| compound | symmetry | system | functional | remark | result | measured |
|---|---|---|---|---|---|---|
| Cd2GeTe4 | I-4 | - | SevenNet-l3i5 (machine-learned potential) | - | G_VRH 11.84 GPa; Young's modulus (Voigt–Reuss–Hill average) 30.32 GPa; C11 36.01 GPa; C12 21.04 GPa; C13 17.03 GPa; C33 27.86 GPa | - |
| TaV2SiC4 | P3m1 | -1% biaxial strain in the (10-10) plane | r²SCAN | - | average volume per atom 11.6 Å3/atom | - |
| Pb3MgSe2Te2 | R3m | +1% biaxial strain in the (10-10) plane | DSH+SOC | - | calculated direct band gap 0.539 eV | - |
| InAuSn | I4/mmm | - | GGA-PBEsol | without LO-TO splitting | ω_max(Γ) 159 cm-1 | - |
| InGa5P3Sb3 | P3m1 | on the lattice of InAl5P3Sb3 | MACE-MPA-0 (machine-learned potential) | - | lowest zone-center optical phonon frequency (negative if imaginary) 25.81 cm-1 | - |
| Sc3In3TiSe8 | R-3m | - | GGA-PBEsol | - | calculated band gap 0.00 eV | - |
| HfPbGe2O8 | Cmmm | - | r²SCAN | - | harmonic mean of the directional hole effective masses 1.605 m₀; G_VRH 101.3 GPa; Young's modulus (Voigt–Reuss–Hill average) 262.8 GPa; polycrystalline Poisson's ratio ν (Hill average) 0.297; longitudinal wave speed cL in a polycrystal 6.582 km s⁻¹ | - |
| Al2PNbO8 | Cmmm | - | GGA-PBEsol | doubtful | one-third of the trace of the high-frequency dielectric tensor 4.764; mean long-wavelength refractive index 2.183 | - |
| perovskite LaLuO3 | - | -1% uniaxial strain along [100] | r²SCAN | - | E(ε) − E(0) 0.903 meV atom⁻¹; uniaxial stress σ (positive in tension) -1.971 GPa | - |
| RuIn2 | P4/mmm | - | GGA-PBEsol | - | density of electronic states g(E) within roughly 0.2 eV on either side of the Fermi level 0.446 states/eV per atom; Fermi-surface average of vF 7.422 10⁵ m/s; free-carrier plasma energy averaged over all directions 5.795 eV; ab-plane unscreened plasma frequency 6.166 eV; c-axis Drude plasma frequency 4.970 eV; directionally averaged resistivity–mean free path product 11.53 10⁻¹⁶ Ω m² | - |
| ordered Cs0.5Rb0.5NaTiO3 | Amm2 | +3.6% uniaxial strain along [100], other dimensions held | r²SCAN | without LO-TO splitting | ω_max(Γ) 808 cm-1 | - |
| Mg2Rh3In | Cmmm | - | PET-OMat-S (machine-learned potential) | - | G_VRH 63.75 GPa; Young's modulus (Voigt–Reuss–Hill average) 163.7 GPa; polycrystalline Poisson's ratio ν (Hill average) 0.284; longitudinal wave speed cL in a polycrystal 5.054 km s⁻¹; transverse elastic wave velocity in the polycrystal 2.778 km s⁻¹; Debye temperature from elastic constants 367.2 K | - |
| CsKNaSb | P-3m1 | -4.5% uniaxial strain along [11-20] | rMGGAC | - | calculated direct band gap 1.214 eV | - |
| InGa2B2P5 | R3m | - | GGA-PBEsol | doubtful: the gap is so narrow that the bands may be crossed or inverted | calculated band gap 0.02 eV | - |
| CsLiSnF6 | P312 | - | r²SCAN | - | lowest zone-center optical phonon frequency (negative if imaginary) 48.84 cm-1; one-third of the trace of the high-frequency dielectric tensor 1.943; mean long-wavelength refractive index 1.394; refractive index difference ne − no 0.002 | - |
| Ir2CuAl | Fm-3m | - | r²SCAN | - | E_f -0.41 eV/atom | - |
| ε1-Cu3Ge | - | -1% uniaxial strain along [001] | GGA-PBEsol | - | density of electronic states g(E) within roughly 0.2 eV on either side of the Fermi level 0.270 states/eV per atom; E(ε) − E(0) 0.357 meV atom⁻¹; uniaxial stress σ (positive in tension) -1.122 GPa | - |
| LuAlO3 | Pmc21 | - | r²SCAN | - | E_f -3.53 eV/atom | - |
| MnRh | Pm-3m | - | AM05 | - | density of electronic states g(E) within roughly 0.2 eV on either side of the Fermi level 0.799 states/eV per atom; Fermi-surface average of vF 4.019 10⁵ m/s; spin polarization near EF 75.37 %; maximum atom-resolved spin moment 3.358 Bohr magnetons | MnRh (tetragonal CuAu (L1_0) type, P4/mmm): ordered moment 2.3 μB (for Mn, 77 K, neutron diffraction) |
| SiGe | P-6m2 | - | PET-OMAD-S (machine-learned potential) | without LO-TO splitting | ω_max(Γ) 447 cm-1 | Si0.5Ge0.5 (diamond-type random alloy, Fd-3m): highest zone-centre phonon 490 cm⁻¹ (film, 300 K, Raman scattering) |
| In2S3 | Imm2 | -1% uniaxial strain along [100] | PBEsol on HSE06 bands with spin–orbit coupling | - | spherically averaged electron mobility μn (300 K) 162.7 cm²/Vs; longitudinal electron mobility (parallel to stress, 300 K) 137.9 cm²/Vs; average electron mobility perpendicular to the stress at room temperature 175.1 cm²/Vs | In2S3 (β, I41/amd): electron mobility 17.6 cm²/(V s) (298 K, n-type, highest reported value) |
| A15 Nb3In | - | +0.5% biaxial strain in the (110) plane | HSE | - | density of electronic states g(E) within roughly 0.2 eV on either side of the Fermi level 1.215 states/eV per atom; E(ε) − E(0) -0.689 meV atom⁻¹; mean in-plane stress σ∥ (positive = tensile) -0.408 GPa | - |
| AlPt2Si2 | C2/m | - | HSE | - | bulk modulus B 165 GPa | - |
| beta-Co2As2O7 | C2/m | - | SevenNet-0 (machine-learned potential) | doubtful: the cell is unstable against strain in DFT | G_VRH 28.14 GPa; Young's modulus (Voigt–Reuss–Hill average) 76.05 GPa; polycrystalline Poisson's ratio ν (Hill average) 0.351; longitudinal wave speed cL in a polycrystal 5.155 km s⁻¹; transverse elastic wave velocity in the polycrystal 2.467 km s⁻¹; Debye temperature from elastic constants 356.9 K | - |
| TlPS2Se2 | C2 | - | r²SCAN | - | harmonic mean of the directional hole effective masses 0.628 m₀ | - |
| ordered Cs0.5K0.5H | R3m | - | GGA-PBEsol | - | Debye temperature from elastic constants 189.6 K | - |
| ordered Cd0.4Zn0.6S0.6Te0.4 | R3m | - | HSE | doubtful: it includes the strain energy of another functional's geometry | E_f -0.69 eV/atom | - |
| Cd2Zn4Se3Te3 | P3m1 | - | PET-OMAD-S (machine-learned potential) | without LO-TO splitting | ω_max(Γ) 224 cm-1 | - |
| TaRu7 | P-6m2 | - | optB86b-vdW | - | density of electronic states g(E) within roughly 0.2 eV on either side of the Fermi level 0.882 states/eV per atom | - |
| ordered Ta0.5Nb0.5Pd | P4mm | - | PET-MAD-S 1.6 (machine-learned potential) | - | C44 85.54 GPa; polycrystalline Poisson's ratio ν (Hill average) 0.382 | - |
| Eu4Pt | P2/m | - | GGA-PBEsol | - | E_f -0.43 eV/atom | - |
| ordered Hf0.25Zr0.75O2 | C222 | on the lattice of HfTi3O8 | r²SCAN | - | mean NN distance 1.955 angstrom; mean Zr-site bond distance (CN = 6) 1.994 angstrom | - |